Computed values

## GaBC (P-6m2, #187)
DFT (r2SCAN) results
ΔE_f: 0.26 eV per atom

## ThSbSe (P4/nmm, #129)
DFT (PBEsol) results
ΔE_f: -1.30 eV per atom

## CoNi2Al2 (I4/mmm, #139)
WC results
remark: doubtful: it includes the strain energy of another functional's geometry
ΔE_f: -0.51 eV per atom

## NaCl-type ZnSe
PET-OMat-S (machine-learned potential) results
remark: doubtful: it includes the strain energy of another functional's geometry
ΔE_f: -0.39 eV per atom
expt.: ZnSe (F-43m): formation enthalpy -163 kJ/mol (298 K)

## VTa2C3 (P-3m1, #164)
DFT (PBE) results
ΔE_f: -0.57 eV per atom

## ScAl3O6 (R3, #146)
DFT (LDA) results
remark: doubtful: it includes the strain energy of another functional's geometry
ΔE_f: -3.60 eV per atom

## ZrTiSe4 (P-4m2)
MACE-MPA-0 (machine-learned potential) results
ΔE_f: -0.89 eV per atom

## Ga3As2Sb (Cm, #8)
DFT (LDA) results
remark: doubtful: it includes the strain energy of another functional's geometry
ΔE_f: -0.21 eV per atom

## AgCu5Sn6 (P-3m1, #164)
DFT (PBEsol) results
ΔE_f: -0.06 eV per atom

## LiSnTeSe (R3m, #160)
DFT (PBE) results
ΔE_f: -0.58 eV per atom

## L21 CrFe2Al
SevenNet-l3i5 (machine-learned potential) results
ΔE_f: -0.24 eV per atom

## ordered InTe0.5Se0.5 (R3m, #160)
DFT (LDA) results
ΔE_f: -0.39 eV per atom

## CaNaO2 (P4/mmm, #123)
SevenNet-0 (machine-learned potential) results
ΔE_f: -1.87 eV per atom

## CuBS2 (R3m)
DFT (r2SCAN) results
remark: doubtful: it includes the strain energy of another functional's geometry
ΔE_f: -0.22 eV per atom

## CoRh2CuAl8 (Cmmm, #65)
DFT (PBE) results
ΔE_f: -0.46 eV per atom

## HfTa2C3 (I4/mmm, #139)
MACE-MPA-0 (machine-learned potential) results
ΔE_f: -0.81 eV per atom

## CuAsF4 (Cmmm, #65)
PET-MAD-S 1.6 (machine-learned potential) results
ΔE_f: -1.63 eV per atom

## InCuO (Cmme, #67)
DFT (PBEsol) results
ΔE_f: -0.45 eV per atom

## In2GaPAs2 (Imm2, #44)
DFT (PBE) results
ΔE_f: -0.27 eV per atom

## InB5P6 (Amm2)
optB88-vdW results
remark: doubtful: it includes the strain energy of another functional's geometry
ΔE_f: 0.23 eV per atom

## zincblende CrSb
MACE-MPA-0 (machine-learned potential) results
ΔE_f: 0.58 eV per atom
expt.: CrSb (P63/mmc): formation enthalpy -6 kJ/mol (give or take 0.028, at 298 K, by direct synthesis calorimetry)

## PbGe2Te3 (Immm, #71)
PET-OMat-S (machine-learned potential) results
ΔE_f: -0.16 eV per atom

## Pt3Ni3Al2 (Pmmm, #47)
PET-OMat-S (machine-learned potential) results
ΔE_f: -0.62 eV per atom

## YLuSi2O7 (C2, #5)
DFT (PBE) results
remark: doubtful: it includes the strain energy of another functional's geometry
ΔE_f: -3.24 eV per atom